Simulation summary

RuCo (space group Pm$\bar{3}$m, No. 221) by PET-OMat-S (machine-learned potential) -> volume 12.5 Å^3/atom
PbCdI4 (space group No. 156), +3.6% (0001) biaxial strain by revPBE+D3(BJ) -> volume 39.2 Å^3/atom
In2Ga3AlN6 (space group Pm), -1.5% biaxial strain in the (001) plane by GFN1-xTB (tight binding) -> volume 13.9 Å^3/atom
Y2Sc2AlIn3N8 (space group P2), -0.75% uniaxial strain along [001] by GGA-PBE -> volume 12.6 Å^3/atom
hcp Mg (space group P6$_3$/mmc, No. 194) by GGA-PBE -> volume 22.9 Å^3/atom; vs lab value: volume 23.24 Å³/atom (diffraction)
Au3Ag4In5 (space group Cm), -0.75% biaxial strain in the (010) plane by optB88-vdW -> volume 20.9 Å^3/atom
Al$_2$CO (space group P$\bar{6}$m2, No. 187) by MACE-MPA-0 (machine-learned potential) -> volume 11.0 Å^3/atom
Ge$_2$ZrHfO$_6$ (space group Pmm2, No. 25) by SevenNet-0 (machine-learned potential) -> volume 14.2 Å^3/atom